DFT results

1. Fe1 In1 O4 Sr1 (R3m, No. 160): r²SCAN+U volume per atom 14.7 A^3/atom
2. Y2NiIr (Amm2): DFT (r2SCAN) compression modulus 97 GPa
3. Cl2 Li4 Te1 (I4<sub>1</sub>/a, No. 88): DFT (PBE) calculated minimum direct band gap 3.84 eV
4. UOsAl (Cmcm): DFT (r2SCAN) maximum atomic magnetic moment μ<sub>max</sub> 1.45 μ_B, spontaneous magnetization 0.00 T, magnitude of the spin polarisation of the Fermi-level density of states 0.0 %, magnetic energy difference ΔE = E<sub>other</sub> − E<sub>FM</sub> (lowest-energy other order) -11 meV per magnetic atom
5. Fe5 Na3 O8 (P-4, No. 81), transition: Curie: r²SCAN+rVV10 fit to orders, mean field mean-field Curie temperature from energy mapping 1134 K
6. Lu3RhO6 (R-3): G0W0@r²SCAN, before the exciton one-shot GW bandgap before subtracting the exciton binding energy 4.00 eV
7. double perovskite Sr<sub>2</sub>HoTaO<sub>6</sub>: hybrid DFT (HSE06) (remark: 4f levels left out) calculated minimum direct band gap 5.56 eV
8. Cl6 Cr1 Pd1 (C2, No. 5): r²SCAN+U crystallographic density D<sub>x</sub> 3.19 g/cc
9. KMg4Sb3 (R-3m): DFT (r2SCAN) crystallographic density D<sub>x</sub> 3.42 g/cc, ΔE vs. competing phases -2 meV atom⁻¹, atomization energy per atom 2.52 eV per atom
10. Li1 Pr1 Pt1 Sn1 (F-43m, No. 216): DFT (r2SCAN) crystallographic density D<sub>x</sub> 9.43 g/cc, ΔE vs. competing phases -5 meV atom⁻¹
11. O3 Pr2 Se2 Ti2 (I4/mmm, No. 139), double counting: following, kelvin: 600: PBEsol+DMFT at 600 K, paramagnetic (remark: 4f levels left out; 4f moments left out) PM-phase electronic gap within DMFT 0.0 eV, DMFT mass renormalization 1.9, Sommerfeld constant per formula unit calculated within DMFT 19.3 mJ/(mol K²), largest PM-state long-lived site magnetic moment along one axis calculated with DMFT 0.7 μ_B, largest instantaneous local magnetic moment along one axis from DMFT 1.64 μ_B
12. Ba2HfO4 (I4/mmm): DFT (r2SCAN) ε<sub>∞</sub> 4.07, lowest zone-center optical phonon frequency 86 1/cm, highest zone-centre vibrational frequency including the LO shift 640 1/cm
13. W5CoC6 (P-62m), no spin: DFT (r2SCAN) volume per atom 10.1 A^3/atom
14. Cs2LiCo(CN)6 (Fm-3m): DFT (r2SCAN) volume per atom 17.9 A^3/atom
15. Mn2Ir4AlGe (P4/mmm): DFT (r2SCAN) formation energy per atom -0.56 eV per atom
16. Fe2 Li5 N4 (C2, No. 5): r²SCAN+rVV10 volume per atom 9.3 A^3/atom
17. Hg2NiWO6 (R3): DFT (r2SCAN) crystallographic density D<sub>x</sub> 8.60 g/cc, ΔE vs. competing phases 182 meV atom⁻¹, atomization energy per atom 4.23 eV per atom
18. NO (nitrogen monoxide) (P2<sub>1</sub>/m, No. 11): hybrid DFT (HSE06) calculated band gap 1.29 eV
19. PbSnO3 (P6322): hybrid DFT (HSE06) calculated minimum direct band gap 4.22 eV [experimental value: PbSnO3 (Fd-3m): band gap = 2.8 eV (powder, UV-vis diffuse reflectance)]
20. LiCaBO<sub>3</sub> (lithium calcium borate) (P-6c2, No. 188): DFT (r2SCAN) net spin moment 0.00 μ_B/atom
21. La2 O5 Ti1 (Pnma, No. 62): DFT (r2SCAN) formation energy per atom -3.68 eV per atom
22. Ca1 Cl4 Ge2 (C2/m, No. 12): HSEsol volume per atom 25.0 A^3/atom
23. C1 Cr2 Si2 Y1 (P4/mmm, No. 123), no spin: DFT (r2SCAN) formation energy per atom -0.40 eV per atom
24. LiCrGeO4 (Pnma): r²SCAN+U crystallographic density D<sub>x</sub> 4.58 g/cc, ΔE vs. competing phases 62 meV atom⁻¹ [experimental value: LiCrGeO4 (spinel, Fd-3m): density = 4.72 g/cm³ (X-ray density)]
25. Cr1 Li2 N2 (P4<sub>2</sub>/nmc, No. 137): DFT (r2SCAN) volume per atom 9.4 A^3/atom
26. Ba2 Nb3 O10 Rb1 (P1, No. 1): DD-r²SCANH with spin-orbit coupling calculated band gap 4.08 eV
27. LaSb<sub>2</sub> (lanthanum diantimonide) (C2/m, No. 12): DFT (r2SCAN) formation energy per atom -1.03 eV per atom [experimental value: LaSb2 (Cmce): formation enthalpy = -276 kJ/mol (300 K, direct-reaction isoperibol calorimetry)]
28. Mn1 S4 Zn3 (P3m1, No. 156): hybrid DFT (HSE06) electronic band gap at the HSE06 level 3.23 eV
29. Ba1 Ge1 N4 W1 (I-4, No. 82): hybrid DFT (HSE06) volume per atom 18.7 A^3/atom
30. Tl3ScF6 (C2/c): DFT (r2SCAN) crystallographic density D<sub>x</sub> 6.84 g/cc, ΔE vs. competing phases -6 meV atom⁻¹, atomization energy per atom 4.43 eV per atom
31. Ag1 Ca1 Sr1 Zn1 (F-43m, No. 216): DFT (r2SCAN) net spin moment 0.00 μ_B/atom
32. As2 Ge5 Zn1 (P-4m2, No. 115), start: HSE06: G0W0@HSE06 minimum direct G0W0 band gap (HSE06 starting point) 0.31 eV, G0W0 offset of the lowest direct gap above the band gap (HSE06 starting point) 0.00 eV